| Crystal | Symmetry | Case | Functional | Remark | Result | experiment |
|---|---|---|---|---|---|---|
| Al6P2AsSb3 | P3m1 | neutral phosphorus-on-arsenic antisite defect (PAs), 48-atom simulation cell, with respect to the elemental phases | MACE-MPA-0 (machine-learned potential) | - | ΔE_f -0.17 eV | - |
| TaV5Nb | P-1 | - | DFT-PBEsol | - | V/N 14.4 Å^3/atom | - |
| RbKCaH4 | I4mm | neutral H vacancy (site 3 of 3), 35-atom cell, from the pure elements | DFT (r2SCAN) | - | ΔE_f 1.35 eV | - |
| hcp Li | P63/mmc | - | hybrid DFT (HSE06) | - | computed band gap 0.00 eV | Li (bcc, Im-3m): band gap = 0 eV (a metal, no gap) |
| ZrGa2Al3 | C2/c | (001) facet, 7.8 Å slab | hybrid DFT (HSE06) | - | average DOS within approximately ±0.2 eV of the Fermi level 0.261 states/eV per atom | - |
| PdCuSn | P4/nmm | - | DFT (r2SCAN) | doubtful: two programs disagree under PBEsol | n at 193 nm 1.162 | - |
| K2CaBr4 | C2/m | (100) facet, 18.3 Å slab | N12-SX | - | computed minimum vertical band gap 5.277 eV | - |
| TaWN2 | Cmc21 | - | hybrid DFT (HSE06) | doubtful: it includes the strain energy of another functional's geometry | E_f -0.66 eV atom⁻¹ | - |
| TiIr | Cmcm | (010) surface, 8.2 Å film | r2SCAN+SOC | - | workfunction 4.42 eV | - |
| LaNiO6I | P312 | (11-20) surface, 7.8 Å film | hybrid DFT (HSE06) | - | computed band gap 1.99 eV | - |
| hexagonal mercury(II) oxide | - | substitutional phosphorus on the oxygen site (PO), 1 out of 12 | r2SCAN+D3(BJ) | - | cell length a 3.618 Å; length of lattice vector c 8.797 Å; mean distance between the dopant and its 2 nearest neighbours 2.339 Å; volumetric strain based on volume per atom 3.919 % | - |
| SrSn4 | Cmcm | - | DFT (r2SCAN) | - | E_f -0.29 eV atom⁻¹ | - |
| Nb3MoAl2C2 | P3m1 | substitutional vanadium on the niobium site (site 1 of 3), 1 out of 12 | DFT (r2SCAN) | - | substitution energy E_sub 0.24 eV | - |
| chalcopyrite CuBS2 | - | substitutional lead on the copper site (PbCu), 25% Pb-doped | mBJ | - | computed largest E_g near the Fermi energy 1.238 eV; computed occupied-unoccupied gap 0.000 eV | CuBS2 (I-42d): optical gap = 3.61 eV (at an unstated temperature, by diffuse reflectance, on a powder) |
| SnGe9Si6 | R3m | neutral silicon-site vacancy (VSi) (site 1 of 6), 48-atom simulation cell, with respect to the elemental phases | vdW-DF2 | doubtful: it includes the strain energy of another functional's geometry | ΔE_f 1.25 eV | - |
| Sc4AsTe3 | I4/mmm | (100) facet, 8.5 Å slab | DFT (r2SCAN) | doubtful | average DOS within approximately ±0.2 eV of the Fermi level 0.606 states/eV per atom | - |
| Sn5SSe4 | C2/m | (100) facet, 18.1 Å slab | MS-PBEl | doubtful: it includes the strain energy of another functional's geometry | surface formation energy 0.16 J/m^2 | - |
| VSi2 (vanadium disilicide) | P3212 | - | BEEF-vdW | - | average DOS within approximately ±0.4 eV of the Fermi level 0.476 states/eV per atom | - |
| Na6S2O9 | I4/mmm | neutral oxygen-site vacancy (VO) (6-fold site), 34-atom simulation cell, with respect to the elemental phases | MS-B86bl | doubtful: it includes the strain energy of another functional's geometry | ΔE_f 5.02 eV | - |
| TiW2 | I4/mmm | (001) facet, 9.5 Å slab | hybrid DFT (HSE06) | doubtful: it includes the strain energy of another functional's geometry | surface formation energy 4.81 J/m^2 | - |
| Al4GaB7P12 | Cm | dopants close together | hybrid DFT (HSE06) | - | shortest Ga···Ga pair distance d_min 3.535 Å | - |
| Co6SiGe3 | Cm | - | MACE-MPA-0 (machine-learned potential) | - | G_H 63.77 GPa; Hill Young's modulus E_H 170.8 GPa; highest zone-center phonon frequency of the computed cell 337.7 cm^-1; ΔE_mix vs. P-3m1 Co3Si2 and P-3m1 Co3Ge2 5.294 meV per atom; polycrystalline Poisson's ratio ν (Hill average) 0.340; longitudinal sound velocity v_l (polycrystalline) 5.757 km s⁻¹ | - |
| Ca2MgCu2 | P-3m1 | neutral nitrogen interstitial (N_i), 30-atom simulation cell | v2-sregTM | - | average DOS within approximately ±0.4 eV of the Fermi level 0.580 states/eV per atom | - |
| AgCuAl | P21/m | (001) surface, 8.2 Å film | SOGGA | - | workfunction 4.00 eV | - |